Computed values

HgP2 (C2/m) | PBEsol (remark: doubtful) | lattice constant c: 7.813 Å
BaO2 (Cmcm), -1.2% uniaxial strain along [010] | PBEsol | lattice constant c: 5.163 Å | density: 4.731 g/cm³ | mean distance to the nearest neighbour: 1.852 Å | shortest distance from O to its first shell of neighbours: 1.475 Å | longest distance from O to its first shell of neighbours: 1.475 Å; vs experiment: unstrained BaO2 (tetragonal, I4/mmm): density = 5.43 g/cm³
ErHBr2 (P6_3/mmc) | rVV10 (remark: doubtful) | lattice constant c: 13.79 Å
AlZr2 (I4/mcm), +3% [100] uniaxial strain | r²SCAN | lattice constant c: 5.380 Å | density: 5.460 g/cm³ | mean distance to the nearest neighbour: 2.853 Å | shortest distance from Al to its first shell of neighbours: 2.690 Å | longest distance from Al to its first shell of neighbours: 2.948 Å | mean transverse strain: -0.992 %; vs experiment: unstrained AlZr2 (I4/mcm): a = 6.854, c = 5.501 Å (powder, X-ray diffraction); unstrained AlZr2 (phase not stated): density = 5.654 g/cm³ (X-ray density)
cassiterite (stannic oxide), biaxially strained by -2.4% in the (100) plane | HSE06 | lattice constant c: 3.112 Å | density: 7.071 g/cm³ | mean distance to the nearest neighbour: 2.038 Å | shortest distance from Sn to its first shell of neighbours: 2.038 Å | longest distance from Sn to its first shell of neighbours: 2.061 Å | strain normal to the (100) plane: 3.055 %; vs experiment: unstrained SnO2 (P42/mnm): density = 7 g/cm³ (288 to 298 K); unstrained SnO2 (rutile, P42/mnm): a = 4.738, c = 3.188 Å (299 K, X-ray diffraction)
PdRhO2 (R-3m), -3% [11-20] uniaxial strain | r²SCAN | lattice constant c: 18.21 Å | density: 8.426 g/cm³ | mean distance to the nearest neighbour: 2.004 Å | shortest distance from O to its first shell of neighbours: 1.999 Å | longest distance from O to its first shell of neighbours: 2.029 Å | mean transverse strain: 0.924 %; vs experiment: unstrained PdRhO2 (R-3m): a = 3.021, c = 18.083 Å (powder X-ray diffraction)
rhombohedral nickel carbide, biaxially strained by -1% in the (10-10) plane | r²SCAN | lattice constant c: 12.70 Å | density: 8.211 g/cm³ | mean distance to the nearest neighbour: 1.860 Å | shortest distance from Ni to its first shell of neighbours: 1.858 Å | longest distance from Ni to its first shell of neighbours: 1.868 Å | strain normal to the (10-10) plane: 1.251 %; vs experiment: unstrained Ni3C (R-3c): a = 4.553, c = 12.92 Å; unstrained Ni3C (trigonal, R-3c): density = 7.957 g/cm³
NiPtF6 (R-3), -0.75% biaxial strain in the (10-10) plane | HSE06 | lattice constant c: 13.51 Å | density: 6.133 g/cm³ | mean distance to the nearest neighbour: 1.941 Å | shortest distance from Pt to its first shell of neighbours: 1.931 Å | longest distance from Pt to its first shell of neighbours: 1.933 Å | strain normal to the (10-10) plane: 0.669 %; vs experiment: unstrained NiPtF6 (LiSbF6 type, R-3): density = 6.35 g/cm³ (powder); unstrained NiPtF6 (R-3): a = 4.93, c = 13.68 Å (diffraction)
zirconium germanate (ZrGeO4) (I4_1/a), biaxially strained by -0.8% in the (100) plane | HSE06 | lattice constant c: 10.47 Å | density: 6.127 g/cm³ | mean distance to the nearest neighbour: 1.827 Å | shortest distance from O to its first shell of neighbours: 1.764 Å | longest distance from O to its first shell of neighbours: 1.766 Å | strain normal to the (100) plane: 0.621 %; vs experiment: unstrained ZrGeO4 (scheelite, I41/a): a = 4.871, c = 10.57 Å
KBiTi2O6 (P4mm) | r²SCAN (remark: doubtful) | lattice constant c: 4.233 Å
AuCuY10 (I4/mmm) | r²SCAN (remark: doubtful: two programs disagree under PBEsol) | lattice constant c: 28.56 Å
Co2BaF6 (P-31m), +0.8% [11-20] uniaxial strain | HSE06 | lattice constant c: 5.528 Å | density: 4.294 g/cm³ | mean distance to the nearest neighbour: 2.114 Å | shortest distance from Co to its first shell of neighbours: 2.052 Å | longest distance from Co to its first shell of neighbours: 2.059 Å | mean transverse strain: -0.310 %
wurtzite CdSe (P63mc), -1% biaxial strain in the (10-10) plane | r²SCAN | lattice constant c: 7.013 Å | density: 5.541 g/cm³ | mean distance to the nearest neighbour: 2.649 Å | shortest distance from Cd to its first shell of neighbours: 2.649 Å | longest distance from Cd to its first shell of neighbours: 2.654 Å | strain normal to the (10-10) plane: 1.129 %; vs experiment: unstrained CdSe (P63mc): density = 5.74 g/cm³ (300 K); unstrained CdSe (wurtzite, P63mc): a = 4.3, c = 7.002 Å
VMnInH6 (P312) | PBEsol (remark: doubtful) | lattice constant c: 5.922 Å
ScHf2N (P6_3/mmc), -2.4% [11-20] uniaxial strain | r²SCAN | lattice constant c: 15.72 Å | density: 9.904 g/cm³ | mean distance to the nearest neighbour: 2.468 Å | shortest distance from Sc to its first shell of neighbours: 3.151 Å | longest distance from Sc to its first shell of neighbours: 3.237 Å | mean transverse strain: 0.544 %
BaB2PbO6 (R-3), biaxially strained by +1% in the (10-10) plane | r²SCAN | lattice constant c: 18.38 Å | density: 5.529 g/cm³ | mean distance to the nearest neighbour: 1.590 Å | shortest distance from Ba to its first shell of neighbours: 2.710 Å | longest distance from Ba to its first shell of neighbours: 2.724 Å | strain normal to the (10-10) plane: -0.868 %
V2TaSiC4 (P3m1), biaxially strained by -2% in the (10-10) plane | r²SCAN | lattice constant c: 10.47 Å | density: 6.492 g/cm³ | mean distance to the nearest neighbour: 1.928 Å | shortest distance from C to its first shell of neighbours: 1.898 Å | longest distance from C to its first shell of neighbours: 2.055 Å | strain normal to the (10-10) plane: 1.681 %
MoInO4F (C2/m) | r²SCAN (remark: doubtful: two programs disagree under PBEsol) | lattice constant c: 8.328 Å
NbBi2KO6 (C2/m) | HSE06 (remark: doubtful: two programs disagree under PBEsol) | lattice constant c: 9.577 Å
tetragonal CHN | HSE06+D3 | lattice constant c: 4.251 Å | density: 1.078 g/cm³ | mean distance to the nearest neighbour: 1.105 Å | shortest distance from C to its first shell of neighbours: 1.083 Å | longest distance from C to its first shell of neighbours: 1.149 Å; vs experiment: a = 4.63, c = 4.34 Å (phase I (tetragonal, high-temperature), diffraction)
CsTlHfF6 (P312) | r²SCAN (remark: doubtful: two programs disagree under PBEsol) | lattice constant c: 5.591 Å
Te2Se (P6_3mc), +2% [1-100] uniaxial strain | HSE06+D3 | lattice constant c: 12.57 Å | density: 6.151 g/cm³ | mean distance to the nearest neighbour: 2.865 Å | shortest distance from Te to its first shell of neighbours: 2.812 Å | longest distance from Te to its first shell of neighbours: 2.988 Å | mean transverse strain: -0.600 %
Cr2AlB (P63/mmc), -1.6% uniaxial strain along [11-20] | r²SCAN | lattice constant c: 12.69 Å | density: 5.278 g/cm³ | mean distance to the nearest neighbour: 2.151 Å | shortest distance from Cr to its first shell of neighbours: 1.994 Å | longest distance from Cr to its first shell of neighbours: 2.006 Å | mean transverse strain: 0.418 %
ZnSc2GeN4 (I-4), biaxially strained by +2.4% in the (110) plane | r²SCAN | lattice constant c: 9.576 Å | density: 4.473 g/cm³ | mean distance to the nearest neighbour: 1.967 Å | shortest distance from N to its first shell of neighbours: 1.891 Å | longest distance from N to its first shell of neighbours: 2.135 Å | strain normal to the (110) plane: -2.202 %